First-principles data

Task: estimate the MS-PBEl result for KGaS2 (I4/mcm) (remark: doubtful: it includes the strain energy of another functional's geometry).
Answer: E_form -1.00 eV per atom

Q: What does DFT-PBEsol give for Hg2Cu3S3Te2 (R3m)?
A: The E_form is -0.09 eV per atom.

Task: estimate the DFT-r2SCAN result for Al3P2As (Imm2).
Answer: E_form -0.71 eV per atom

Task: estimate the TM result for Ca3SnSe4 (Cmmm).
Answer: E_form -1.66 eV per atom

Task: estimate the DFT (LDA) result for Ag3BiSe4 (C2/m) (remark: doubtful: it includes the strain energy of another functional's geometry).
Answer: E_form -0.09 eV per atom

Q: What does DFT (LDA) give for K2PtH4 (I4/mmm)?
A: The E_form is -0.50 eV per atom.

Q: What does DFT-PBEsol give for V3PtN (Pmmm)?
A: The E_form is -0.84 eV per atom.

Q: What does DFT-PBEsol give for MgHf2C (P6_3/mmc)?
A: The E_form is -0.50 eV per atom.

Q: What does DFT-r2SCAN give for ZrPt2Ge3 (Pm)?
A: The E_form is -0.40 eV per atom.

Q: What does DFT-HSE06 give for TiNbVN3 (Cm) (remark: doubtful: it includes the strain energy of another functional's geometry)?
A: The E_form is -1.30 eV per atom.

Task: estimate the PET-MAD-S 1.6+D3(BJ) (machine-learned potential) result for NaScSTe (Cc).
Answer: E_form -1.67 eV per atom

Q: What does optB86b-vdW give for Sn2S3 (C2/m)?
A: The E_form is -0.55 eV per atom.
In the lab, Sn2S3 (Pnma) shows a formation enthalpy of -254.5 kJ/mol (powder, 298 K, Knudsen effusion mass loss).

Task: estimate the PET-MAD-S 1.6 (machine-learned potential) result for Al2S2Se (Immm).
Answer: E_form -1.07 eV per atom

Task: estimate the DFT (LDA) result for Ta3W2 (I4/mmm) (remark: doubtful: it includes the strain energy of another functional's geometry).
Answer: E_form -0.08 eV per atom

Q: What does WC give for ordered Sr0.8Ba0.2S (I4/mmm)?
A: The E_form is -2.34 eV per atom.

Task: estimate the SevenNet-0+D3(BJ) (machine-learned potential) result for RbTaO3 (Cmmm).
Answer: E_form -2.68 eV per atom

Task: estimate the r2SCAN+D3(BJ) result for NaICl2 (P63/mmc).
Answer: E_form -1.26 eV per atom

Q: What does RPA@r2SCAN give for ordered In0.75Al0.25N (R3m)?
A: The E_form is -0.33 eV per atom.

Q: What does optB88-vdW give for SnCdS2 (C2)?
A: The E_form is -0.61 eV per atom.

Task: estimate the DFT-r2SCAN result for Sc3SeS2 (Immm).
Answer: E_form -2.03 eV per atom

Task: estimate the DFT-HSE06 result for Ti6Ga2N (I4/mmm).
Answer: E_form -0.72 eV per atom

Task: estimate the DFT-HSE06 result for MnPd5P (P4/mmm).
Answer: E_form -0.70 eV per atom

Q: What does DFT-PBEsol give for Be2Ge2BiSb3 (C2)?
A: The E_form is 0.12 eV per atom.

Task: estimate the PET-OMat-S (machine-learned potential) result for ZrIn2Ga (I4/mmm).
Answer: E_form -0.31 eV per atom

Task: estimate the DFT-HSE06 result for KCuSe (Cmcm).
Answer: E_form -0.80 eV per atom

Task: estimate the DFT-r2SCAN result for YLaSi2 (Pmc2_1).
Answer: E_form -0.82 eV per atom

Q: What does r2SCAN+D3(BJ)-ATM give for ordered TiPtGe0.5Sn0.5 (R3m)?
A: The E_form is -0.94 eV per atom.

Q: What does DFT-r2SCAN give for PdRuF6 (R-3)?
A: The E_form is -1.77 eV per atom.

Task: estimate the rVV10 result for ScClIBr (C2).
Answer: E_form -1.99 eV per atom

Task: estimate the DFT-r2SCAN result for CaRu2GeP (I4mm).
Answer: E_form -0.83 eV per atom

Q: What does DFT-PBEsol give for ordered W0.5Mo0.5Ru (P4/mmm)?
A: The E_form is 0.06 eV per atom.

Q: What does DFT-r2SCAN give for ordered In0.8Ga0.2P0.6Sb0.4 (R3m)?
A: The E_form is -0.23 eV per atom.